Simulation summary

Ba₂ErO₆P (Fm3̄m) / LDA+U / largest on-site spin moment: 2.934 μ_B
Ag₃DyGa₂ (P6/mmm), in the unit cell of DyCu₃Ga₂ / DFT (PBEsol) / largest on-site spin moment: 4.612 μ_B
CaFeOS (P2₁) / PBE0 / largest on-site spin moment: 3.505 μ_B
Ba3RhO6 (C2/m) / HSE12s (remark: not the ground state) / largest on-site spin moment: 1.597 μ_B
GaLiMn₂O₄ (I4̄2m) / LDA+U (remark: not the ground state) / largest on-site spin moment: 4.440 μ_B
CoMn₂MoO₆ (R3) / DFT (PBEsol) (remark: doubtful) / largest on-site spin moment: 2.158 μ_B
MgMn₄Se₂Te₃ (I4̄m2) / HISS / largest on-site spin moment: 4.740 μ_B
W2VS5Te (Cm) / HSE06+D3(BJ) / largest on-site spin moment: 1.041 μ_B
CdCr₄MnSe₈ (F4̄3m) / DFT (PBEsol) / largest on-site spin moment: 4.143 μ_B
HfV2S2Se4 (P3m1) / HISS / largest on-site spin moment: 1.739 μ_B
NaFeSe3 (R-3) / LMBJ / largest on-site spin moment: 2.569 μ_B
MnO₆Pt₃ (Cmmm) / HSE06 hybrid DFT (remark: not the ground state) / largest on-site spin moment: 4.487 μ_B
Br₃ClCuRb₂ (Amm2), in the unit cell of Rb₂AgBr₃Cl / LDA+SOC / largest on-site spin moment: 0.337 μ_B / largest single-atom μ_orb (magnitude): 0.010 μ_B
corundum O₃V₂ (R3̄c), (112̄0)-plane biaxial strain: -1% / HSE06 hybrid DFT (remark: doubtful: it relaxed to a cell whose proportions differ from the given one's by over 8%) / largest on-site spin moment: 1.665 μ_B / E_strain: 2.199 meV atom⁻¹ / mean in-plane stress (negative in compression): -3.528 GPa; vs experiment: unstrained O3V2 (R-3c): ordered moment 1.2 μB (for V)
NiO (R-3m) / BLYP / largest on-site spin moment: 1.336 μ_B; vs experiment: ordered moment 1.94 μB (for Ni, 2 K, neutron powder diffraction)
1T-S₂V, -1.2% [112̄0] uniaxial strain / HSE06+D3(BJ) / largest on-site spin moment: 1.133 μ_B / E_strain: 1.228 meV atom⁻¹ / uniaxial tensile stress (negative in compression): -2.040 GPa
Rb2MnI4 (I4/mmm), -2.25% biaxial strain in the (001) plane / DFT-LDA / largest on-site spin moment: 4.615 μ_B
AlFeLa₂O₆ (I4/m), (001)-plane biaxial strain: -1.5% / HLE17 (remark: not the ground state) / largest on-site spin moment: 4.009 μ_B
AcCuO₆S (P312) / AM05+U / largest on-site spin moment: 0.833 μ_B
AgCl₆Fr₂Mo (Fm3̄m), in the unit cell of Fr₂MoAgBr₆ / WC / largest on-site spin moment: 2.201 μ_B
rhombohedral FGdO / DFT (PBEsol) / largest on-site spin moment: 6.794 μ_B
RuAlCl6 (R-3m) / optPBE-vdW (remark: not the ground state) / largest on-site spin moment: 0.769 μ_B
NiO₃Zr (R3̄), under biaxial strain of +1.5% in the (101̄0) plane, other dimensions fixed / DFT (PBEsol) / largest on-site spin moment: 1.566 μ_B / E_strain: 5.520 meV atom⁻¹ / mean in-plane stress (negative in compression): 5.129 GPa
F₄MoN₂ (P1̄), +1.6% [100] uniaxial strain / r²SCAN+rVV10 / largest on-site spin moment: 1.198 μ_B / E_strain: 1.683 meV atom⁻¹ / uniaxial tensile stress (negative in compression): 2.143 GPa